Calculated properties

isotropic Eliashberg theory in r²SCAN predicts that ScPd2Be2Al in Cmmm has an isotropic Eliashberg Tc (r2SCAN) of 5.1 K.

HSE predicts that SrPb(CO3)2 in Cm, #8 has a calculated band gap of 5.4 eV.

r²SCAN predicts that TaNb3B4O16 in P-4m2, #115 has an E_f of -2.8 eV per atom.

r²SCAN gives Li2Th3As2O4 in I4/mmm, #139 a density of 8.29 g cm⁻³, an energy relative to the most stable decomposition products of 2 meV atom⁻¹ and a cohesive energy of the solid of 6.32 eV per atom.

HSE predicts that CsNiTlAs2 in Cmcm, #63 has a calculated band gap of 1.1 eV.

HSE predicts that InBr in P4/nmm, #129 has a calculated direct band gap of 1.52 eV. Measurements on InBr (Cmcm) find a smallest direct gap of 2.33 eV (2 K, polarised reflection).

PBEsol, harmonic predicts that CsAc2CuSe3S in Cmcm, #63 (element: Cu) has a single-axis r.m.s. vibration amplitude of copper at 298 K calculated with the PBEsol functional of 0.155 angstrom.

GGA-PBE gives YNi2B2 in I4/mmm, #139 a density of 6.63 g cm⁻³, an energy relative to the most stable decomposition products of 119 meV atom⁻¹, a cohesive energy of the solid of 5.69 eV per atom and a DOS at EF of 0.86 per eV per atom.

r²SCAN, of the electrons alone, at long wavelengths predicts that Tl9SbTe3S3 in P1 has an optical birefringence of 0.078 and an index of refraction (n) of 3.698.

r²SCAN predicts that Sc2(CN2)3 in C2/m, #12 (gap: own, wavelength: 589, thickness: 500) has a calculated absorption onset offset E_onset − Eg of 0.32 eV, a calculated Kane energy at the minimum direct band gap of 0.59 eV, a polarization anisotropy of the absorption onset of 0.16 eV, an α(589 nm) of 0.00 per μm, a photovoltaic efficiency limit for an absorber thickness of 500 nm of 1.3 % and a RI at 589 nm of 2.30.

G0W0@r²SCAN gives In2TeSe2 in I41md, #109 (start: r²SCAN) a smallest direct quasiparticle gap from G0W0 on top of r2SCAN of 2.67 eV and a direct QP gap minus fundamental QP gap (G_0W_0 from r2SCAN) of 0.00 eV.

r²SCAN gives CsRbNa2(O2)2 in P-3m1 a net spin moment of 0.0 μB per atom.

anisotropic Eliashberg theory in PBEsol gives MgNb2MoH4 in P4/mmm an anisotropic Eliashberg Tc of 2.1 K.

r²SCAN predicts that BaLuTe2 in R-3m has a net spin moment of 0.0 μB per atom.

r²SCAN+rVV10 gives ZnPO3I in P21, #4 an average volume per atom of 20 Å³/atom.

a learned potential, Reuss's bound at 300 K, on a structure that the potential relaxed and DFT didn't predicts that Pd7Ga3 in C2/m, #12 has a MLFF Reuss bound on the bulk modulus at T = 300 K of 168.1 GPa.

r²SCAN gives Tc5Si3 in I4/mcm, #140 a current spin polarisation (positive for majority spin) of 0.0 %, a smallest principal value of the plasma frequency tensor of 2.47 eV, a largest principal plasma frequency of 3.67 eV, a product of bulk resistivity and electron mean free path of 14.5 10⁻¹⁶ Ω m², a product of bulk resistivity and mean free path along the most favourable axis of 10.3 10⁻¹⁶ Ω m² and a product of bulk resistivity and mean free path along the least favourable axis of 18.4 10⁻¹⁶ Ω m².

r²SCAN+rVV10 predicts that chalcopyrite CdSiAs2 in I-42d, #122 has a total (electronic + ionic) dielectric constant of 14.

r²SCAN predicts that BaLaAl2O6 in P4/mmm has a net spin moment of 0.1 μB per atom.

HSE predicts that Sr2HgAs2 in Cmc21, #36 has a calculated direct band gap of 0.70 eV.

r²SCAN predicts that La3ScO in Pm-3m, #221 has a net spin moment of 0.0 μB per atom.

r²SCAN predicts that SrPtN in P4/mmm, #123 has an average volume per atom of 19 Å³/atom.

HSE predicts that TlCrS2 in R-3m, #166 has a calculated direct band gap of 1.69 eV.

GGA-PBE gives CoOsP6 in C2/m, #12 a net spin moment of 0.0 μB per atom.